Simulation summary

[HSE06] SrZrSe3 in Pnma, +0.5% uniaxial strain along [001]: calculated smallest direct gap = 0.898 eV
[PBEsol] tetragonal ordered Cd0.25Hg0.25Zn0.5S in I-42m, No. 121, uniaxial strain ε = -1% along [001]: calculated smallest direct gap = 0.956 eV
[DD-RSH-CAM] UCdO4 in R-3m: calculated smallest direct gap = 4.821 eV
[HSEsol] trigonal Ca3SrTa2O9 in P-3m1, No. 164: calculated smallest direct gap = 4.543 eV
[rVV10] dry ice (CO2): calculated smallest direct gap = 6.493 eV
[DD-r2SCANH] SnMgSe2 in Pmc21, on the lattice of PbMgSe2: calculated smallest direct gap = 2.624 eV
[HSE06] TlVF8 in Amm2, +1% uniaxial strain along [001]: calculated smallest direct gap = 4.187 eV, energy relative to the unstrained cell = 0.062 meV/atom, uniaxial stress, positive in tension = 0.297 GPa
[HSE06@PBE] rhombohedral double perovskite Ba2BiTaO6, at 12 GPa: calculated smallest direct gap = 3.386 eV [measured: Ba2BiTaO6 (R-3): band gap 3.2 eV (film, 40 nm, optical absorption)]